{"compound": "epsilon-iron monosilicide", "space_group": "No. 198", "method": "PBEsol", "longitudinal sound velocity [km/s]": 8.24, "transverse sound velocity [km/s]": 4.85, "θ_Debye [K]": 726, "measured": "Debye temperature 494 K (epsilon, from Mössbauer f-factor, 300-850 K, Mössbauer spectroscopy)"}
{"compound": "LiBaB₉O₁₅", "space_group": "No. 167", "system": "on the r2SCAN structure", "method": "PBE0", "calculated minimum direct band gap [eV]": 8.20}
{"compound": "chalcopyrite silver gallium sulfide", "space_group": "No. 122", "method": "r2SCANh", "remark": "of the electrons alone, at long wavelengths", "refractive index (RI)": 2.41, "optical birefringence": 0.0575, "measured": "refractive index 2.32 (chalcopyrite), size of the birefringence 0.054 (ne < no)"}
{"compound": "praseodymium aluminate", "space_group": "No. 167", "method": "revTPSS", "formation energy [eV atom⁻¹]": -3.35}
{"compound": "Cs2AgBiBr6", "space_group": "Fm-3m", "method": "r2SCAN+rVV10", "remark": "the highest of several", "zone-center LO phonon frequency [1/cm]": 183}
{"compound": "orpiment (As2S3)", "space_group": "P21/c", "method": "r2SCAN", "formation energy [eV atom⁻¹]": -0.17, "measured": "formation enthalpy -85.8 kJ/mol, or -0.178 eV/atom (α, orpiment, 298.15 K)"}
{"compound": "dicalcium cuprate", "space_group": "No. 71", "method": "r2SCAN, at 300 K with vibrations", "volume per atom [A^3/atom]": 12.6, "measured": "volume 12.56 Å³/atom (diffraction)"}
{"compound": "zinc-blende InSb", "space_group": "F-43m", "method": "HSE06+D3", "θ_Debye [K]": 212, "measured": "Debye temperature 203 K (zincblende, 300 K)"}
{"compound": "cubic SrF2", "space_group": "Fm-3m", "method": "HSE06", "Γ-point TO mode frequency [1/cm]": 206, "measured": "zone-centre TO phonon 217 cm⁻¹ (fluorite)"}
{"compound": "phenacite-type germanium nitride", "method": "BEEF-vdW", "volume per atom [A^3/atom]": 12.8}
{"compound": "demicheleite-(Cl) (bismuth sulfochloride)", "system": "on the r2SCAN+rVV10 structure", "method": "PBE0", "remark": "it relaxed far from the starting structure", "calculated minimum direct band gap [eV]": 3.33, "measured": "band gap 1.89 eV (experimental value quoted from Springer Materials)"}
{"compound": "lutetium", "space_group": "No. 194", "method": "RPBE", "modulus of elasticity in shear (isotropic) [GPa]": 28.8, "isotropic Young's modulus [GPa]": 70.7, "polycrystalline Poisson's ratio ν": 0.226, "C11 [GPa]": 84.6, "C12 [GPa]": 28.0, "C13 [GPa]": 19.2, "measured": "shear modulus 27.2 GPa (hcp, 300 K), Young's modulus 68.4 GPa (hcp, 300 K), Poisson's ratio 0.261 (hcp), C11 86.23 GPa (single crystal, ultrasonic), C12 32 GPa (hcp, single crystal, 300 K, adiabatic), C13 27.8 GPa (hcp, single crystal, 198 K)"}
{"compound": "GdPd₃", "space_group": "No. 221", "method": "r2SCAN0", "volume per atom [A^3/atom]": 17.3, "measured": "volume 16.98 Å³/atom (diffraction)"}
{"compound": "H-form phosphorus pentoxide", "method": "HSE06", "calculated E_gap [eV]": 7.81, "measured": "P4O10 (amorphous): optical gap 8.6 eV (UV absorption edge)"}
{"compound": "full-Heusler Pd₂HfGa", "method": "LAK", "lattice parameter a [Å]": 6.470}
{"compound": "BiSbTeSe₂", "space_group": "No. 160", "method": "r2SCANh", "volume per atom [A^3/atom]": 30.9}
{"compound": "hauerite (manganese disulfide)", "space_group": "No. 205", "method": "PBE0", "C33 [GPa]": 118, "C44 [GPa]": 35.5, "C66 [GPa]": 35.5}
{"compound": "spinel CoCr2O4", "space_group": "Fd-3m", "method": "PBEsol", "calculated minimum direct band gap [eV]": 0.30, "measured": "band gap 2.5 eV (single crystal, 10 K, optical conductivity onset from reflectivity)"}
{"compound": "lithium gallate", "space_group": "No. 33", "method": "revPBE+D3", "compression modulus [GPa]": 92}
{"compound": "B2 rhodium aluminide", "method": "HSE06", "formation energy [eV atom⁻¹]": -1.34, "measured": "formation enthalpy -212.7 kJ/mol (powder, direct synthesis calorimetry)"}
{"compound": "2H-MoSe2", "space_group": "P63/mmc", "method": "r2SCAN", "remark": "of the electrons alone, at long wavelengths", "refractive index (RI)": 3.48, "optical birefringence": 1.56, "measured": "refractive index 3.26 (2H, at 400 nm, Kramers-Kronig reflectivity), size of the birefringence 1.44 (layered, uniaxial, at 1550 nm, optically negative, spectroscopic ellipsometry)"}
{"compound": "γ-copper(I) chloride", "method": "MS2", "volume per atom [A^3/atom]": 19.3, "measured": "volume 19.90 Å³/atom (diffraction)"}
{"compound": "rocksalt silver chloride", "space_group": "No. 225", "method": "PBE", "modulus of elasticity in shear (isotropic) [GPa]": 6.88, "isotropic Young's modulus [GPa]": 19.6, "polycrystalline Poisson's ratio ν": 0.422, "C11 [GPa]": 52.4, "C12 [GPa]": 36.7, "C13 [GPa]": 36.7, "measured": "shear modulus 7.1 GPa, Young's modulus 20 GPa, Poisson's ratio 0.41 (cerargyrite), C11 58.6 GPa (295 K), C12 36.2 GPa (NaCl type, single crystal, 298 K)"}
{"compound": "Nd2Zr2O7", "space_group": "Fd-3m", "method": "BLYP", "lattice parameter a [Å]": 10.873, "measured": "a = 10.67 Å (pyrochlore)"}
{"compound": "Li3N", "space_group": "P6/mmm", "system": "on the r2SCAN structure", "method": "an optimally tuned hybrid", "calculated minimum direct band gap [eV]": 2.54}
{"compound": "cubic barium stannate", "space_group": "No. 221", "system": "on the r2SCAN structure", "method": "r2SCAN0", "calculated minimum direct band gap [eV]": 4.17, "measured": "smallest direct gap 3.1 eV (cubic perovskite, single crystal, optical transmission)"}
{"compound": "magnesium chromite", "space_group": "No. 63", "method": "HSE06", "lattice parameter a [Å]": 2.844, "b-axis length [Å]": 9.474, "length of lattice vector c [Å]": 9.654, "measured": "a = 2.851, b = 9.489, c = 9.679 Å (powder, X-ray diffraction, on the paper's own axes)"}
{"compound": "C15 LaPt₂", "method": "r2SCAN0", "magnetic moment [μ_B/atom]": 0.00}
{"compound": "scheelite-type PbWO4", "space_group": "I41/a", "method": "HSE06+D3", "remark": "D3 may have made this false", "compression modulus [GPa]": 74, "measured": "bulk modulus 64 GPa (single crystal, high-pressure single-crystal X-ray diffraction)"}
{"compound": "face-centered cubic lead", "method": "vdW-DF3-opt2", "lattice parameter a [Å]": 4.986, "measured": "a = 4.94 Å (fcc, 293 K)"}
{"compound": "hausmannite (manganese(II,III) oxide)", "method": "AM05, under hydrostatic pressure", "compression modulus [GPa]": 120, "measured": "bulk modulus 134 GPa (tetragonal spinel, powder, high-pressure XRD)"}
{"compound": "Ta₄AlC₃", "space_group": "No. 194", "method": "r2SCAN+D3", "modulus of elasticity in shear (isotropic) [GPa]": 163, "isotropic Young's modulus [GPa]": 405, "polycrystalline Poisson's ratio ν": 0.238, "C11 [GPa]": 498, "C12 [GPa]": 139, "C13 [GPa]": 148, "measured": "shear modulus 132 GPa, Young's modulus 324 GPa, Poisson's ratio 0.23 (β)"}